DFT results

According to G0W0 and the Wannier-Mott model, for the lowest exciton, which may be dark or indirect, wurtz-stannite GaCd₂AgS₄ (r2SCAN-optimized structure) (remark: with the binding by the Wannier–Mott model) has a theoretical optical gap of 2.36 eV. Experiment gives GaCd2AgS4 (Pmn21) a band gap of 2.28 eV (single crystal, 297 K, optical absorption edge). According to HSE06+D3, CrSc₃O₆ (R-3, #148) (remark: the highest polar mode's) has a TO phonon at Γ of 661 cm⁻¹. At the DFT (r2SCAN) level, fluorite CdF2 (Fm-3m) (on the r2SCAN+D4 structure) (remark: of the electrons alone, at long wavelengths) shows a refractive index of 1.63 and a birefringence of 0.000. Experimentally, it has a refractive index of 1.576 (fluorite, single crystal, at 589 nm). At the hybrid DFT (HSE06) level, rocksalt calcium monoselenide (Fm-3m, #225) shows a formation energy of -2.21 eV/atom. In the lab, it shows a formation enthalpy of -368.4 kJ/mol. At the vdW-DF3-opt2 level, Bi₃CsSe₅ (Pnma, #62) shows a volume of 32.4 Å³/atom. Experiment gives Bi3CsSe5 (Pnma) a volume of 32.86 Å³/atom (293 K, diffraction). According to r2SCAN+rVV10, ZnCo₂O₄ (zinc cobaltite) (Fd-3m, #227) (remark: the highest of several) has a LO phonon at Γ of 708 cm⁻¹. According to B3LYP, HgCs₂Se₂ (Pbam, #55) has a volume of 46.1 Å³/atom. As measured, it has a volume of 39.83 Å³/atom (100 K, diffraction). At the PBE+D3 level, ZnCs₂Ge₃Te₈ (P2₁2₁2₁, #19) shows a theoretical least direct gap of 0.39 eV. Experiment gives ZnCs2Ge3Te8 (P212121) a band gap of 1.07 eV (orthorhombic).